First-principles data

[DFT-LDA] AuHf2 in I4/mmm, #139, (001) facet, film thickness 11.7 Å (remark: doubtful: it includes the strain energy of another functional's geometry): surface energy = 3.00 J/m²
[DFT-LDA] SeTeW in P6_3mc, #186, 2D slab, layer count 4 (remark: doubtful): electron affinity = 5.54 eV
[DFT-LDA] CuCrS2 in R3m: largest spin moment on one atom = 3.177 μB [experiment: ordered moment = 2.37 μB (for Cr, by neutron diffraction)]
[optB86b-vdW] ScGaGeSiO7 in P1 (remark: doubtful: it includes the strain energy of another functional's geometry): energy of mixing from Sc2GeSiO7 and Ga2GeSiO7 in the Cm structure = 0.717 meV/atom
[r2SCAN+rVV10] BN in P-6m2, #187, 2D slab, layer count 2 (remark: doubtful): ionization potential = 6.09 eV
[SevenNet-0 (machine-learned potential)] GaAlO3 in R32, neutral O vacancy (site 1 of 2), 40-atom cell, from the pure elements: formation energy = 5.28 eV
[DFT-LDA] Bi4Pt4ScY3 in P-43m, #215: volume = 23.5 Å³ per atom
[PET-OMAD-S (machine-learned potential)] AlGe3Ru4 in Im-3m, #229: shear modulus (Hill average) = 92.06 GPa, Young's modulus (Hill average) = 241.6 GPa, highest zone-centre vibration of the computed cell = 315.4 cm⁻¹, energy of mixing from RuGe and RuAl in the Pm-3m structure = -42.33 meV/atom, Poisson's ratio (Hill average) = 0.312, longitudinal speed of sound in a polycrystal = 5.769 km/s